DFT results

Calculations on In$_{3}$SrBa$_{2}$Si$_{3}$H$_{3}$ [R3] with MACE-MPA-0 (machine-learned potential) yield a volume of 22.5 Å³ per atom.
Calculations on Rb$_{3}$PoF [Pm$\bar{3}$m] with DFT-LDA yield a bulk modulus of 25 GPa.
Calculations on AlPt$_{2}$ [Pnma] ((100)-plane biaxial strain: +1%) with DFT (r2SCAN) yield a density of states within about 0.4 eV of the Fermi level of 0.352 states/eV per atom, an energy relative to the unstrained cell of 3.016 meV/atom and a mean in-plane stress, positive in tension of 3.337 GPa.
With DFT (r2SCAN), we obtain for Al$_{4}$GaN$_{2}$As$_{3}$ [I$\bar{4}$m2] a formation energy of -0.56 eV per atom.
Calculations on SnCdBeO$_{4}$ [I$\bar{4}$] with DFT (r2SCAN) yield an elastic constant C33 of 90.75 GPa, an elastic constant C44 of 37.51 GPa, a Poisson's ratio (Hill average) of 0.329, a longitudinal speed of sound in a polycrystal of 5.136 km/s, a transverse speed of sound in a polycrystal of 2.592 km/s and an elastic Debye temperature of 363.9 K.
With MACE-MPA-0 (machine-learned potential), we obtain for Pd2AgSn [P4/mmm] a lowest optical phonon at the zone centre (negative if imaginary) of 82.58 cm⁻¹.
With DFT (r2SCAN), we obtain for Si$_{2}$Te$_{5}$ [C2/m] a formation energy of 0.10 eV per atom.
Calculations on Ni3Ga [I4/mmm] with WC yield a density of states within about 0.2 eV of the Fermi level of 1.252 states/eV per atom and a mean Fermi velocity of 1.875 10⁵ m/s.
With DFT (PBEsol), we obtain for Sr2FeIr4Ge3 [P-4m2] (-1.5% uniaxial strain along [110]) a magnetic moment of 0.31 μB per atom.
Calculations on As$_{2}$S$_{3}$ [P$\bar{1}$] with HSE06+D3 yield a lattice constant a of 5.793 Å, a lattice constant b of 8.855 Å, a lattice constant c of 10.61 Å, a density of 3.177 g/cm³, a mean distance to the nearest neighbour of 2.251 Å and a shortest distance from S to its first shell of neighbours of 2.244 Å. Measurements on As2S3 (P-1) find a = 5.758, b = 8.717, c = 10.268 Å (single crystal, single-crystal X-ray diffraction, on the paper's own axes). Measurements on As2S3 (auripigment (orpiment), P21/c) find a density of 3.49 g/cm³.
Calculations on In$_{3}$PAsSb [P3m1] with PBEsol+D3(BJ) yield a volume of 28.2 Å³ per atom.
Calculations on ZrSiO4 [I41/amd] with hybrid DFT (HSE06) yield a calculated band gap of 6.51 eV. Experiment gives ZrSiO4 (I41/amd) a band gap of 7.1 eV (estimate from synchrotron-excited luminescence spectra).
Calculations on Zn$_{2}$SnCdO$_{4}$ [Imm2] with rev-vdW-DF2 yield a calculated band gap of 0.66 eV.
Calculations on NaGaCl3Br [Cm] (-3.6% uniaxial strain along [010], other dimensions held) with DFT (PBEsol) yield an energy relative to the unstrained cell of 2.717 meV/atom and a uniaxial stress, positive in tension of -0.530 GPa.
Calculations on Hg2InAlCl4 [Cm] with DFT (PBEsol) yield a lowest optical phonon at the zone centre (negative if imaginary) of 15.15 cm⁻¹.
With rev-vdW-DF2, we obtain for C$_{4}$H$_{10}$N$_{4}$S$_{2}$ [P$\bar{1}$] (at 4 GPa) (remark: doubtful) a hole mass (harmonic mean over directions) of 1.937 m_e.